[rev-vdW-DF2] PdBiSe (P3m1), neutral Se vacancy, 27-atom cell: DOS near E_F (about ±0.4 eV) = 0.444 states/eV per atom
[r²SCAN] Mg₆In₂N(111) surface (Fm3̄m), thickness t = 20.4 Å: DOS near E_F (about ±0.2 eV) = 0.395 states/eV per atom
[LDA] Ta₄AlC₃ (P6₃/mmc), Au on the Al site, doped with 16.7% gold: DOS near E_F (about ±0.4 eV) = 0.250 states/eV per atom
[HSE06] Li₂ZrO₃(100) surface (Cmmm), thickness t = 4.2 Å: theoretical lowest direct band-gap energy E_dir = 5.670 eV [expt.: bulk Li2ZrO3 (C2/c): smallest direct gap 5.5 eV (powder, UV-vis diffuse reflectance)]
[HSE06+D3(BJ)] ordered HfSe₀.₅Te₁.₅ (Pm), isolated sheet, 2-layer-thick film (remark: doubtful): theoretical lowest direct band-gap energy E_dir = 0.269 eV
[vdW-DF3-opt1] La₃Si₂C₂(100) surface (I4/mmm), thickness t = 9.5 Å: surface energy per unit area = 1.40 J m⁻²
[r2SCAN+rVV10] Sc₃Ag₂Ga₄(001) surface (C2/m), thickness t = 21.8 Å: work function φ = 4.21 eV
[GGA-PBEsol] YTaN₂ (Pnma): ΔE_f = -1.61 eV per atom
[GGA-PBEsol] ordered Mg₀.₂Cd₀.₂Zn₀.₆Te(112̄0) surface (R3m), thickness t = 8.8 Å: surface energy per unit area = 0.29 J m⁻²
[r²SCAN] Ti₂NbSb(110) surface (P4/mmm), thickness t = 7.3 Å: DOS near E_F (about ±0.2 eV) = 1.145 states/eV per atom
[HISS] CaZn₂TeO₆ (R3), S on the O site (site 1 of 2), 1 out of 24: theoretical widest DOS gap near the Fermi level E_F = 4.187 eV, theoretical electronic gap between occupied and empty levels = 4.187 eV
[GGA-PBEsol] Al2BAs3 (Imm2), neutral B vacancy, 30-atom cell: theoretical widest DOS gap near the Fermi level E_F = 0.634 eV, theoretical electronic gap between occupied and empty levels = 0.000 eV
[rVV10] 2H-WTe₂ (P6₃/mmc), Sc on the W site, 1 out of 8 (remark: doubtful): total spin moment per cell = 0.352 μ_B, maximum atom-resolved spin moment = 0.073 μ_B
[MACE-MPA-0 (machine-learned potential)] Nb₃Au (P4/mmm), Ag on the Au site, 1 out of 8: substitutional energy = 0.85 eV
[LDA] BaSi₄O₉ (P6̄c2), Au on the Si site (6-fold site), 1 out of 8: theoretical widest DOS gap near the Fermi level E_F = 2.077 eV, theoretical electronic gap between occupied and empty levels = 0.469 eV
[LDA] CoPt₂Ni₂Si₄(112̄0) surface (P3m1), thickness t = 7.8 Å: work function φ = 5.21 eV
[LDA] ZrNb₂Al (P4/mmm): DOS near E_F (about ±0.4 eV) = 0.963 states/eV per atom
[r2SCAN+D3(BJ)-ATM] Hf₂N₂Se (P6₃/mmc): electron effective mass = 0.42 m₀
[GGA-PBEsol] MgPd₆Ga₈(101̄1) surface (R3̄), thickness t = 11.8 Å: work function φ = 4.53 eV
[r2SCAN+rVV10] V₆Cr₅Al (C2/m), Ti on the vanadium site (next to 1 Al, 7 Cr and 6 V), 1 out of 12: DOS near E_F (about ±0.4 eV) = 0.935 states/eV per atom
[HLE17] La2YPt4Ga3 (C222), neutral Pt vacancy (site 3 of 3), 30-atom cell (remark: doubtful: the average over energy may be far from the value at the Fermi level itself, and can even change the other way): DOS near E_F (about ±0.4 eV) = 1.238 states/eV per atom
[r²SCAN] zinc blende MgSe, Cr on the Mg site, 1 out of 27: total spin moment per cell = 4 μ_B, maximum atom-resolved spin moment = 3.671 μ_B
[HSE06] WPt₄ (C2/m), Zn on the Pt site, 1 out of 24: DOS near E_F (about ±0.4 eV) = 0.500 states/eV per atom
[TASK] CV₂, (110) surface slab, approx. thickness 7 Å, Mo instead of the outermost V: work function φ = 2.62 eV